{"compound": "VGeSi", "space_group": "I4mm", "method": "PET-OMAD-S (machine-learned potential)", "C44 [GPa]": 154.9, "Poisson's ratio (Voigt–Reuss–Hill average)": 0.208, "polycrystalline longitudinal sound velocity [km s⁻¹]": 7.035, "transverse acoustic velocity v_T in polycrystalline form [km s⁻¹]": 4.273, "Debye temperature from elastic wave velocities [K]": 592.5}
{"compound": "gamma''-NbNi3", "method": "PET-OMAD-S (machine-learned potential)", "C44 [GPa]": 122.5, "Poisson's ratio (Voigt–Reuss–Hill average)": 0.298, "polycrystalline longitudinal sound velocity [km s⁻¹]": 6.047, "transverse acoustic velocity v_T in polycrystalline form [km s⁻¹]": 3.243, "Debye temperature from elastic wave velocities [K]": 472.2}
{"compound": "In2AlSb3", "space_group": "P3m1", "method": "PBEsol", "C44 [GPa]": 20.41, "Poisson's ratio (Voigt–Reuss–Hill average)": 0.285, "Vickers hardness (empirical model) [GPa]": 3.496, "polycrystalline longitudinal sound velocity [km s⁻¹]": 3.832, "transverse acoustic velocity v_T in polycrystalline form [km s⁻¹]": 2.100, "Debye temperature from elastic wave velocities [K]": 217.8}
{"compound": "SrGaGeH", "space_group": "P3m1", "system": "+2% biaxial strain in the (0001) plane", "method": "PBEsol", "C44 [GPa]": 40.23, "strain energy per atom [meV/atom]": 6.635, "direction-averaged in-plane stress σ_ip (positive for tension) [GPa]": 2.866, "Poisson's ratio (Voigt–Reuss–Hill average)": 0.159, "polycrystalline longitudinal sound velocity [km s⁻¹]": 4.405, "transverse acoustic velocity v_T in polycrystalline form [km s⁻¹]": 2.806}
{"compound": "TiTaB2", "space_group": "P4/mmm", "method": "MACE-MPA-0 (machine-learned potential)", "C44 [GPa]": 103.6, "Poisson's ratio (Voigt–Reuss–Hill average)": 0.245, "polycrystalline longitudinal sound velocity [km s⁻¹]": 7.003, "transverse acoustic velocity v_T in polycrystalline form [km s⁻¹]": 4.069, "Debye temperature from elastic wave velocities [K]": 589.7}
{"compound": "AlBNAs", "space_group": "R3m", "method": "PET-OMAD-S+D3(BJ) (machine-learned potential)", "C44 [GPa]": 65.62, "Poisson's ratio (Voigt–Reuss–Hill average)": 0.257, "polycrystalline longitudinal sound velocity [km s⁻¹]": 7.946, "transverse acoustic velocity v_T in polycrystalline form [km s⁻¹]": 4.544, "Debye temperature from elastic wave velocities [K]": 654.9}
{"compound": "B2 RuGa", "space_group": "Pm-3m", "method": "PBEsol", "C44 [GPa]": 124.7, "Poisson's ratio (Voigt–Reuss–Hill average)": 0.304, "polycrystalline longitudinal sound velocity [km s⁻¹]": 5.870, "transverse acoustic velocity v_T in polycrystalline form [km s⁻¹]": 3.117, "Debye temperature from elastic wave velocities [K]": 436.9}
{"compound": "Al3NP2", "space_group": "P3m1", "method": "PET-OMat-S (machine-learned potential)", "C44 [GPa]": 42.81, "Poisson's ratio (Voigt–Reuss–Hill average)": 0.294, "Vickers hardness (empirical model) [GPa]": 6.852, "polycrystalline longitudinal sound velocity [km s⁻¹]": 7.842, "transverse acoustic velocity v_T in polycrystalline form [km s⁻¹]": 4.237, "Debye temperature from elastic wave velocities [K]": 545.6}
{"compound": "BaAlGeH", "space_group": "P3m1", "method": "PBEsol", "C44 [GPa]": 43.63, "Poisson's ratio (Voigt–Reuss–Hill average)": 0.188, "polycrystalline longitudinal sound velocity [km s⁻¹]": 4.669, "transverse acoustic velocity v_T in polycrystalline form [km s⁻¹]": 2.895, "Debye temperature from elastic wave velocities [K]": 346.4}
{"compound": "HfMoC", "space_group": "P3m1", "method": "PET-OMAD-S (machine-learned potential)", "C44 [GPa]": 52.26, "Poisson's ratio (Voigt–Reuss–Hill average)": 0.333, "polycrystalline longitudinal sound velocity [km s⁻¹]": 5.157, "transverse acoustic velocity v_T in polycrystalline form [km s⁻¹]": 2.579, "Debye temperature from elastic wave velocities [K]": 359.3}
{"compound": "lutetium nickel borocarbide", "space_group": "I4/mmm", "method": "PET-OMAD-S (machine-learned potential)", "C44 [GPa]": 56.58, "Poisson's ratio (Voigt–Reuss–Hill average)": 0.328, "polycrystalline longitudinal sound velocity [km s⁻¹]": 5.764, "transverse acoustic velocity v_T in polycrystalline form [km s⁻¹]": 2.915, "Debye temperature from elastic wave velocities [K]": 447.6, "lab value": "C44 = 59.7 GPa (77 K, ultrasonic phase method), Debye temperature = 409 K (single crystal, 77 K, from elastic constants, from ultrasonic single-crystal elastic constants)"}
{"compound": "InAl3Sb2As2", "space_group": "P-4m2", "method": "PET-OMAD-S (machine-learned potential)", "C44 [GPa]": 37.32, "Poisson's ratio (Voigt–Reuss–Hill average)": 0.273, "Vickers hardness (empirical model) [GPa]": 4.347, "polycrystalline longitudinal sound velocity [km s⁻¹]": 4.532, "transverse acoustic velocity v_T in polycrystalline form [km s⁻¹]": 2.533, "Debye temperature from elastic wave velocities [K]": 279.0}
{"compound": "Ti2TaRu3", "space_group": "P4/mmm", "method": "r2SCAN", "C44 [GPa]": 95.42, "direction-averaged ω_p [eV]": 4.086, "ω_p (basal plane) [eV]": 4.340, "ħω_p,c [eV]": 3.523, "direction-averaged ρλ [10⁻¹⁶ Ω m²]": 15.78, "basal-plane ρλ [10⁻¹⁶ Ω m²]": 14.18}
{"compound": "InAl2NAs2", "space_group": "I-4m2", "method": "PET-OMat-S (machine-learned potential)", "C44 [GPa]": 41.95, "Poisson's ratio (Voigt–Reuss–Hill average)": 0.306, "Vickers hardness (empirical model) [GPa]": 5.409, "polycrystalline longitudinal sound velocity [km s⁻¹]": 5.231, "transverse acoustic velocity v_T in polycrystalline form [km s⁻¹]": 2.767, "Debye temperature from elastic wave velocities [K]": 341.1}
{"compound": "SrAl2Si2", "space_group": "P-3m1", "method": "PET-OMAD-S (machine-learned potential)", "C44 [GPa]": 35.01, "Poisson's ratio (Voigt–Reuss–Hill average)": 0.246, "polycrystalline longitudinal sound velocity [km s⁻¹]": 5.933, "transverse acoustic velocity v_T in polycrystalline form [km s⁻¹]": 3.443, "Debye temperature from elastic wave velocities [K]": 405.1}
{"compound": "zinc silicon nitride", "space_group": "R-3m", "method": "PET-OMat-S (machine-learned potential)", "C44 [GPa]": 23.92, "Poisson's ratio (Voigt–Reuss–Hill average)": 0.343, "polycrystalline longitudinal sound velocity [km s⁻¹]": 7.519, "transverse acoustic velocity v_T in polycrystalline form [km s⁻¹]": 3.677, "Debye temperature from elastic wave velocities [K]": 595.7}